{"compound": "ordered In₀.₅Ga₀.₅P", "space_group": "P3m1", "system": "6 GPa", "method": "GW (G0W0 from PBE)", "theoretical band gap Eg [eV]": 1.6, "measured": "In0.5Ga0.5P (phase not stated) at ambient pressure: band gap 1.8 eV"}
{"compound": "ordered In₀.₂₅Ga₀.₇₅Te", "space_group": "P3m1", "system": "+1.5% [11̄00] uniaxial strain", "method": "rVV10", "E(ε) − E(0) [meV/atom]": 1.161, "uniaxial stress (tension positive) [GPa]": 0.746}
{"compound": "La₂Mn₃AuSi₄", "space_group": "P4̄m2", "method": "DFT-r2SCAN", "remark": "doubtful: it includes the strain energy of another functional's geometry", "ΔEf [eV/atom]": -0.5}
{"compound": "OII-HfO₂", "system": "3 GPa", "method": "DFT-PBE", "mean atomic volume [Å^3/atom]": 10, "measured": "HfO2 (P21/c) at ambient pressure: volume 11.53 Å³/atom (diffraction)"}
{"compound": "AsTe", "space_group": "Fm3̄m", "system": "+2.4% [111] uniaxial strain", "method": "DFT-PBE", "remark": "doubtful", "density of electronic states g(E) within roughly 0.2 eV on either side of the Fermi level [states/eV per atom]": 0.577, "mean magnitude of the group velocity on the Fermi surface [10⁵ m/s]": 14.16, "E(ε) − E(0) [meV/atom]": 1.313}
{"compound": "monoclinic InSe", "method": "PBE+D3(BJ)", "G_VRH [GPa]": 18.69, "aggregate Young's modulus Y (VRH) [GPa]": 47.26, "Poisson's ratio (Hill)": 0.264}
{"compound": "NaLi₂CuO₂", "space_group": "I4mm", "system": "biaxially strained by -3% in the (001) plane", "method": "DFT-PBEsol", "mean atomic volume [Å^3/atom]": 11}
{"compound": "Bi₂RuFeO₆", "space_group": "C2/m", "system": "3 GPa", "method": "LAK", "density of electronic states g(E) within roughly 0.2 eV on either side of the Fermi level [states/eV per atom]": 0.261, "spin polarization near the Fermi level [%]": -97.89, "largest local spin magnetic moment μ_spin [μB]": 4.077}